compound, symmetry, system, method, remark, result, measured
orthorhombic lanthanum tantalate, -, -, DFT-r2SCAN, -, volume per atom 13.7 Å^3/atom, volume = 13.70 Å³/atom (diffraction)
ZrTaC₂, R-3m, H interstitial, DFT-r2SCAN, -, H-induced change in net cell magnetic moment (one atom added) 0.00 μB, -
CsAgZrSe₂S, Cmcm, -, DFT-r2SCAN, -, magnetization M 0.00 μB per atom, -
Ta₆MoN₇, P3₁, -, DFT-r2SCAN, -, K_0 361 GPa, -
Sr₄Ga₆O₁₃, I-43m, -, DFT-HSE06, -, magnetization M 0.00 μB per atom, -
NiTeO3, Pnma, -, DFT-HSE06, -, magnetization M 0.00 μB per atom, -
Ba₂OsO₆, Fm-3m, -, DFT-r2SCAN, -, weighted surface energy of the Wulff shape 0.30 J m-2; degree of flatness of the equilibrium particle shape 1; elongation of the equilibrium crystal habit 1; 5 nm particle formation energy -2.040 eV per atom, -
K₂LaTh₅O₁₁N, P2₁/m, -, DFT-HSE06, -, calculated SOC-corrected band gap 3.94 eV; crystal density 7.97 g/cm3; energy above the convex hull of competing phases 46 meV/atom, -
YRhO₃(100) slab, Pnma, -, DFT-r2SCAN, -, surface formation energy 1.86 J m-2, -
cuprous oxide, C2/m, -, r²SCAN+U+rVV10, -, energy above the convex hull of competing phases 17 meV/atom, -
rhodium ditelluride(100) slab, Pa-3, -, r²SCAN+rVV10, -, surface formation energy 0.67 J m-2, -
Co₃Ga₂, P4/mmm, -, DFT-r2SCAN, -, volume per atom 11.6 Å^3/atom, -
Nd₃AsSe₃, I4₁32, -, r²SCAN+rVV10, -, K_0 50 GPa, -
KScSe₂, R-3m, As substitutional on Se, "r²SCAN, against HSE06's band edges", -, acceptor ionisation energy (E_A − E_V) 0.74 eV; acceptor-related photoluminescence band maximum ħω_max 1.12 eV; classical carrier capture barrier ΔE_b 0.69 eV, -
HgBeF₄, Cmcm, -, DFT-HSE06, -, calculated minimum direct band gap 4.94 eV; calculated SOC-corrected band gap 4.41 eV, -
DyCo₂In, Pmma, -, DFT-r2SCAN, 4f moments left out; the magnetic order is undecided, magnetization M 0.00 μB per atom, -